formula  symmetry  case  theory  remark  result  experiment
HgVS2  Pmc21  spins alternating (100) planes  rVV10  -  density of states within about 0.4 eV of the Fermi level 0.456 states/eV per atom; largest spin moment on one atom 0.567 μB; energy relative to the ferromagnetic start -2.22 meV per V atom  -
gallium monosulfide  R-3m, #166  -  r2SCANh  -  calculated band gap 2.64 eV  GaS (3-layer polytype, R-3m): band gap = 2.55 eV (film, room-temperature photoluminescence)
LiScRhPt  F-43m, #216  -  PET-MAD-S 1.6 (machine-learned potential)  without LO-TO splitting  top optical phonon 397 cm⁻¹  -
In5AlN3As3  P3m1  -  r²SCAN  -  density of states within about 0.4 eV of the Fermi level 0.078 states/eV per atom  -
TaNbVN3  P3m1, #156  +0.5% (0001) biaxial strain  PBEsol+DMFT  -  largest lasting moment of a d shell in the paramagnet 0.088 μB; largest instantaneous moment of a d shell 1.687 μB; mass enhancement of the quasiparticles 1.139  -
Rh2NiCuAl4  Amm2, #38  in the unit cell of Co2NiCuAl4  PET-OMat-S (machine-learned potential)  -  bulk modulus 233 GPa  -
Ca2CrO3Cl  P4/nmm, #129  -  rVV10  doubtful  mean electron mass 0.90 electron masses  -
UPd5Al2  I4/mmm, #139  -  r²SCAN  -  volume 16.1 Å³ per atom  -
C8H6F3NO  P-1, #2  3 GPa  r2SCAN+D3(BJ)  -  longest distance from F to its first shell of neighbours 1.355 Å; change in volume -13.95 %  -
Hg2SSe  P3m1  -  Stillinger-Weber (force field)  -  bulk modulus 59 GPa  -
Hf3NiP  Cmcm, #63  -  GGA-PBEsol  -  volume 18.1 Å³ per atom  -
Cu10AlIn  P-62m, #189  +2% (0001) biaxial strain  PET-OMat-S (machine-learned potential)  -  volume 13.2 Å³ per atom  -
Pd5Mn2Sb  I4/mmm  -  vdW-DF-cx  -  net moment 0.00 μB per atom  -
Zr5TaGe4  P4/m, #83  (001) plane strained biaxially by +2%, remaining dimensions unchanged  GGA-PBEsol  -  calculated band gap 0.00 eV  -
C10H6O6  C2/c, #15  -  optB88-vdW  doubtful  hole mass (harmonic mean over directions) 3.612 m_e  -
Mg2Cu  P-3m1, #164  -  GGA-PBEsol  -  density of states within about 0.2 eV of the Fermi level 0.361 states/eV per atom  -